{"formula": "ScZrCo", "sg": "Cmc21", "xc": "r2SCAN", "heat of formation [eV atom⁻¹]": -0.12}
{"formula": "inverse trirutile Cr2WO6", "sg": "P4_2/mnm", "xc": "r2SCAN+U", "heat of formation [eV atom⁻¹]": -2.32}
{"formula": "SrCuTe2Se4", "sg": "I-42m", "xc": "r2SCAN+rVV10", "heat of formation [eV atom⁻¹]": -0.58}
{"formula": "La2CuAu intermetallic", "sg": "P2_1/m", "xc": "r2SCAN", "heat of formation [eV atom⁻¹]": -0.52}
{"formula": "TbTe3 (terbium tritelluride)", "sg": "Cmcm", "xc": "r2SCAN+rVV10", "heat of formation [eV atom⁻¹]": -1.10, "lab value": "formation enthalpy -386.7 kJ/mol (powder, 298 K, EMF of concentration cells)"}
{"formula": "AgGa3 intermetallic", "sg": "Pmm2", "xc": "r2SCAN", "heat of formation [eV atom⁻¹]": 0.07}
{"formula": "Ag3Bi2SnSe6 (silver bismuth tin selenide)", "sg": "C2/m", "xc": "r2SCAN", "heat of formation [eV atom⁻¹]": -0.32}
{"formula": "MgInCrO4 (magnesium indium chromium oxide)", "sg": "P4_122", "xc": "r2SCAN+U", "heat of formation [eV atom⁻¹]": -2.40}